First-principles data

crystal, symmetry, system, functional, remark, theoretical E_g [eV], observed
Ag₂HgSiS₄, No. 31, (001)-plane biaxial strain: -3%, GW (G₀W₀@PBEsol), -, 1.33, -
CdAu5P, P4/mmm, -, DFT (PBEsol), -, 0.00, -
BP, No. 194, (0001)-plane biaxial strain: -1.5%, B1WC, -, 1.26, "unstrained BP (zinc blende, F-43m): band gap 2.0 eV"
Ta₂VO₆, No. 136, (100)-plane biaxial strain: +2%, r2SCAN meta-GGA, not the ground state; doubtful, 0.27, -
Al₈P₅As₃, No. 6, -, SOGGA11, -, 0.92, -
Ca₄Cu₈SnGeAs₆, No. 121, -, HSE06 hybrid DFT, -, 0.00, -
ZrW₄Se₁₀, No. 164, -, GFN1-xTB (tight binding), -, 0.00, -
Sn₃Si₆C, No. 44, "+1% biaxial strain in (001), no Poisson relaxation", r2SCAN meta-GGA, -, 0.00, -
La₂CoIr₃B₄C₂, No. 21, -, PBEsol+DMFT, -, 0.00, -
Ga₇AlS₈, No. 156, -, DD-RSH-CAM, -, 2.53, -
C₃₂H₂₂CuN₈O₄S₄, No. 1, at p = 4 GPa, B1WC, -, 1.32, -
C₁₀H₆Cl₂N₂S₂, No. 2, at p = 2 GPa, DD-r²SCANH, -, 4.02, -
B₇NAs₆, No. 119, with the lattice vectors of B₇NP₆, DFT-LDA, doubtful: the gap is so narrow that the bands may be crossed or inverted, 0.10, -
Ge₇Sn, No. 215, -, r2SCAN meta-GGA, -, 0.00, "Ge7Sn (alloy, Fd-3m): band gap 0.46 eV (film, 295 K, photoluminescence peak)"
Cu₂FeGaSe₄, No. 121, -, v2-sregTM, -, 0.00, -
AlB2-type TaB₂, No. 191, -, DFT (PBEsol), -, 0.00, "band gap 0 eV (metallic, no gap)"
LaInHgS₃, No. 63, under uniaxial strain of +1% in the [100] direction, N12, -, 0.93, -
wurtz-kesterite Ag₂ZnSiS₄, -, at p = 3 GPa, r2SCAN meta-GGA, -, 2.38, "Ag2ZnSiS4 (monoclinic, Pc) at ambient pressure: band gap 3.28 eV (direct)"
HfTiZr₂O₂, No. 1, at p = 4.5 GPa, HSE06 hybrid DFT, -, 0.00, -
HfZr₃S₃Se₅, No. 8, +3% [010]/[100] shear strain, r²SCAN+D3(BJ), -, 0.72, -
Cd₅ZnS₃Se₃, No. 156, "-2.25% biaxial strain in (10-10), no Poisson relaxation", HSE06@PBE, -, 1.61, -
Fe₃Pt₁₂Al, No. 123, (001)-plane biaxial strain: +2.25%, PBEsol+DMFT, -, 0.00, -
Bi8SeS5, C2/m, -, HSE06+D3(BJ), -, 0.00, -
1T-NbS₂, -, -, HSE06+D3(BJ), -, 0.00, "NbS2 (phase not stated): band gap 0 eV (a metal, no gap)"